DFT results

Crystal; Space group; Case; Theory; Calculated Eg [eV]; experiment
VAu3; P4/nmm; -; DFT (r2SCAN); 0.00; -
Cu2SnP2; P-3m1; (10-11) surface, 8.8 Å film; r2SCAN+D3(BJ); 0.00; -
WMoIrAg; -; (001)-oriented film, thickness ≈ 10 Å, indices referred to the ordered cell; HISS+SOC; 0.00; -
(10-10) Sc2ZrN3 surface; P-3m1; 5.5 Å slab; hybrid DFT (HSE06); 0.00; -
Ag8Cu; -; (001)-oriented film, approximately 11 Å thick, {311} in cubic notation, with mercury replacing the outermost silver; MS-B86bl; 0.00; -
ZnCN2; R-3m; (10-10) surface, 9.3 Å film; hybrid DFT (HSE06); 2.14; bulk ZnCN2 (I-42d): band gap 4.32 eV (indirect gap)
(100) BaPd2GaSb surface; P4/nmm; 4.6 Å slab; hybrid DFT (HSE06); 0.00; -
(110) Ca2In2Bi3 surface; C2/m; 8.7 Å slab; HSE03; 0.00; -